- BePbCTe (I212121): PBEsol D(E) averaged from about 0.2 eV below to about 0.2 eV above EF 0.481 states/eV per atom
- orthorhombic Mg₂Cd₂Se₃Te (Pmm2): GLLB-SC calculated lowest direct band-gap energy E_dir 2.108 eV
- In₃Ga₅Se₈, free-standing 2D crystal, both in-plane lattice constants changed by -1%: PBE hole eff. mass (directional harmonic avg.) 3.188 m₀, strain energy per atom 1.655 meV atom⁻¹, mean in-plane 2D stress (positive = tensile) -0.788 N/m
- VGeSi (F222), +2.4% biaxial strain in the (010) plane: LDA cell volume per atom 13.6 Å3/atom
- boron arsenide (BAs), free-standing 2D crystal: HSE06@PBE ionization potential 5.11 eV
- HgZn5SeTe5 (P3m1): WC (remark: doubtful: it includes the strain energy of another functional's geometry) E_form -0.37 eV/atom
- hexagonal Cs₂ThF₆ (P6̄2m): PBEsol lowest optical phonon frequency at Γ (imaginary shown as negative) 38.00 cm^-1, mean clamped-ion dielectric constant 2.568, long-wavelength index of refraction (isotropic average) 1.603, double refraction (ne − no) 0.027 [expt.: Cs2ThF6 (phase not stated): refractive index = 1.5 (at 589 nm, least principal value)]
- tetragonal NdZnSbO (P4/nmm): LDA D(E) averaged from about 0.2 eV below to about 0.2 eV above EF 2.646 states/eV per atom, spin polarisation near the Fermi level 95.78 %, largest on-site spin moment 2.954 μB
- trigonal SnSSe (P3̄m1): r2SCAN+D3(BJ) cell volume per atom 24.6 Å3/atom
- cubic ReFe₃N (Pm3̄m): optB88-vdW D(E) averaged from about 0.2 eV below to about 0.2 eV above EF 1.336 states/eV per atom, spin polarisation near the Fermi level 47.65 %, largest on-site spin moment 1.450 μB
- rhombohedral Zr₃Ge₃N₈ (R3): BLYP calculated lowest direct band-gap energy E_dir 1.293 eV
- corundum-type indium oxide (R3̄c): PBE0@PBE calculated lowest direct band-gap energy E_dir 3.114 eV [expt.: In2O3 (Ia-3): band gap = 2.7 eV]
- tetragonal CdSnSb₂ (I4̄2d), -0.75% equibiaxial strain in (001): r2SCAN a 6.521 Å, unit cell dimension c 13.09 Å, mass density 5.665 g/cm³, average nearest-neighbour interatomic distance 2.823 Å, minimum distance from Cd to its nearest neighbors 2.819 Å, distance from Cd to its farthest first-shell neighbor 2.819 Å
- rhombohedral CaNi₂B₂O₇ (R3̄c): PBE+U E_form -2.14 eV/atom
- MgCu2-type ZrW₂, -3.6% equibiaxial strain in (001): PW91+SOC D(E) averaged from about 0.2 eV below to about 0.2 eV above EF 0.533 states/eV per atom
- trigonal SnGe₃Si₈ (P3m1), +1% uniaxial strain parallel to [0001]: LDA (remark: doubtful: so small a gap may close between the k-points) calculated E_gap 0.02 eV
- orthorhombic CoFe (Cmmm), -3% equibiaxial strain in (001): EAM (force field) cell volume per atom 10.9 Å3/atom [expt.: unstrained CoFe (Pm-3m): volume = 11.66 Å³/atom (diffraction)]
- bcc cesium: LDA cell volume per atom 75.8 Å3/atom [expt.: volume = 111.66 Å³/atom (78 K, diffraction)]
- orthorhombic Ti₅NiGe₃Si₃ (Imm2): SevenNet-l3i5 (machine-learned potential) (remark: doubtful: it relaxed to a cell whose proportions differ from the given one's by over 8%) E_form -0.48 eV/atom
- rhombohedral Hf₂Sn₃O₁₀ (R3̄m): PBE cell volume per atom 11.2 Å3/atom
- Mg3ZnO4 (P-3m1), P-3m1 order with 25% unlike pairs: SevenNet-l3i5+D3(BJ) (machine-learned potential) E_form -2.41 eV/atom
- orthorhombic CsPbSnBr₅ (Fmmm): LDA B0 22 GPa
- orthorhombic Ca₄Fe₆ReO₁₆ (Fmm2): PBE+U cell volume per atom 17.5 Å3/atom
- trigonal Ga₅Al₅C₆As₂ (P3m1), +0.5% equibiaxial strain in (0001): PBEsol relative change in the (0001) interplanar spacing -0.224 %
- hexagonal NbWSi (P6̄2m): PBE E_form -0.44 eV/atom
- orthorhombic Ni₂GeSi (Pmm2), +0.8% uniaxial strain parallel to [100]: LDA cell volume per atom 11.7 Å3/atom
- C15 ZrMo₂ (Fd3̄m), -0.8% equibiaxial strain in (001): PET-OMat-S (machine-learned potential) (remark: without LO-TO splitting) highest phonon wavenumber at q = 0 (without LO–TO splitting) 326 cm^-1
- tetragonal yttrium niobate (YNbO₄) (P4̄m2): rVV10 hole eff. mass (directional harmonic avg.) 1.403 m₀
- monoclinic GaAlO₃ (Cm), -0.75% equibiaxial strain in (001): PBEsol distance from O to its farthest first-shell neighbor 2.034 Å, relative change in the (001) interplanar spacing 0.466 %
- hexagonal boron nitride (BN) (P6̄m2): PET-MAD-S 1.6 (machine-learned potential) (remark: doubtful: it includes the strain energy of another functional's geometry) energy difference ΔE with respect to the P63/mmc phase -6.71 meV atom⁻¹
- pyrochlore Y₂Mn₂O₇, +2% equibiaxial strain in (110): SevenNet-0 (machine-learned potential) strain energy per atom 9.105 meV atom⁻¹, mean in-plane stress (negative in compression) 6.146 GPa
- monoclinic Mg₂Cd₂SeTe₃ (Cm): r2SCAN cell volume per atom 32.6 Å3/atom